Compound	Space group	Case	Functional	Volume [Å³ per atom]	experiment
TiVRhGa	No. 216	-	PBEsol	14.1	-
HgMg5S4Te2	R3	-	PET-MAD-S 1.6+D3(BJ) (machine-learned potential)	26.1	-
Cd3Hg3SeTe5	Pmm2	-	PET-OMat-S+D3(BJ) (machine-learned potential)	33.9	-
MgRuAl	No. 47	-	PET-OMat-S (machine-learned potential)	18.5	-
hexagonal MgB₂	-	-1.5% [11-20] uniaxial strain	PBEsol	9.4	unstrained MgB2 (P6/mmm): volume 9.68 Å³/atom (diffraction)
Ga₂GeTe	No. 122	-	r2SCAN	26.5	-
CdIn₂SiO₆	No. 146	-	optB88-vdW	11.9	-
post-perovskite MgGeO₃	No. 63	-2% (010) biaxial strain	rMS-RPBEl	9.1	unstrained MgGeO3 (C2/c): volume 10.88 Å³/atom (293 K, diffraction)
TaZrVN3	P-6	-	SevenNet-0 (machine-learned potential)	11.4	-
half-Heusler ScPdBi	F-43m	-	PBEsol	22.1	-
NaHf₂N₃	No. 164	-	HSE06	12.6	-
Ca₃GeO₅	No. 215	-	PBEsol	14.2	-
ordered GaP₀.₅As₀.₂₅Sb₀.₂₅	No. 156	-	r2SCAN	22.9	-
CrB-type WB	-	+0.5% [001] uniaxial strain	PET-MAD-S 1.6 (machine-learned potential)	10.4	unstrained WB (I41/amd): volume 10.27 Å³/atom (diffraction)
Pt₂Cu₅Ni	No. 139	+1% (100) biaxial strain	HSEsol	12.3	-
CsGaC2S6	R-3	-	PET-OMat-S (machine-learned potential)	25.7	-
Bi₄Se₃O₄	No. 38	-	PBEsol	19.4	-
TaNiCo4	F-43m	-	r2SCAN	11.9	-
TaAu2Al	P63/mmc	-	PBEsol	17.3	-
Mg₄Ga₄PN₃	No. 107	-	PBEsol	14.4	-
ScIn₂Te₂S₂	No. 8	-	PBEsol	25.9	-
LaInSe₂	No. 160	-	HSE06	32.4	-
FeBi₂	No. 58	-	r2SCAN	25.3	-
Ti₃N₂O₃	No. 63	-	PBEsol+U	11.7	-